Computed values

* Hf2ZrTiO8 (I-42m), +1.6% uniaxial strain along [100], other dimensions held: DFT (PBE) (remark: doubtful) orientationally averaged effective hole mass (harmonic average) 1.764 m₀
* Hf<sub>4</sub>Pt<sub>7</sub>Ge<sub>6</sub> (Im-3m, No. 229), constrained to the Hf<sub>4</sub>Co<sub>7</sub>Ge<sub>6</sub> lattice: DFT (PBE) mean nearest-neighbour distance 2.513 Å, d<sub>avg</sub> (Pt site to first-shell neighbours) 2.467 Å
* Tl3NbS2Se2 (Fmm2), -1.2% biaxial strain in the (001) plane: DFT (PBEsol) longest Tl–X distance (X = first-shell neighbor) 3.966 Å, perpendicular strain ε<sub>⊥</sub> along the (001) normal 0.707 %
* In (I4/mmm, No. 139): PET-OMat-S (machine-learned potential) (remark: doubtful: it relaxed to a cell whose proportions differ from the given one's by over 8%) second-order elastic constant C<sub>11</sub> 43.28 GPa, second-order elastic constant C<sub>12</sub> 35.18 GPa, second-order elastic constant C<sub>13</sub> 35.21 GPa, second-order elastic constant C<sub>33</sub> 43.40 GPa, second-order elastic constant C<sub>44</sub> -0.18 GPa [lab value: C11 = 45.1 GPa (tetragonal, In type), C12 = 39.5 GPa (single crystal, 293 K), C13 = 40.5 GPa (single crystal, 293 K), C33 = 45.1 GPa (tetragonal, single crystal), C44 = 6.46 GPa (single crystal)]
* AuAg3In (R3m), +3% biaxial strain in the (0001) plane: PET-OMAD-S (machine-learned potential) strain energy 11.13 meV/atom, mean in-plane stress σ<sub>∥</sub> (positive = tensile) 3.058 GPa
* Sn<sub>4</sub>S<sub>5</sub>Se<sub>3</sub> (P3m1, No. 156), -1.5% biaxial strain parallel to (0001): PBEsol0 computed E<sub>g</sub> 1.5 eV [lab value: unstrained SnS1.25Se0.75 (alloy, P-3m1): optical gap = 1.71 eV (300 K, piezoreflectance)]
* TiNbRu<sub>2</sub> (Fm-3m, No. 225): DFT (r2SCAN) ⟨v<sub>F</sub>⟩ 3.523 10⁵ m/s
* WCo (P-6m2, No. 187): DFT-LDA magnetic moment per atom 0.1 Bohr magnetons per atom
* SrCaTi<sub>2</sub>O<sub>6</sub> (I-42m, No. 121), -0.5% uniaxial deformation along [110]: DFT (r2SCAN) mean strain normal to the load axis 0.102 %
* Ge2N2O (Cmc21), +2.4% biaxial strain in the (100) plane: MACE-MPA-0 (machine-learned potential) strain energy 8.827 meV/atom, mean in-plane stress σ<sub>∥</sub> (positive = tensile) 4.080 GPa
* rhombohedral BiFeO3 (R3c), -0.75% biaxial strain in the (0001) plane: SevenNet-l3i5 (machine-learned potential) volume per atom 13 Å³ per atom [lab value: unstrained BiFeO3 (R3c): volume = 12.40 Å³/atom (10 K, diffraction)]
* HfTaS3Se (P3m1), -2.25% uniaxial strain along [1-100]: PBE+D3(BJ) mean strain normal to the load axis 0.393 %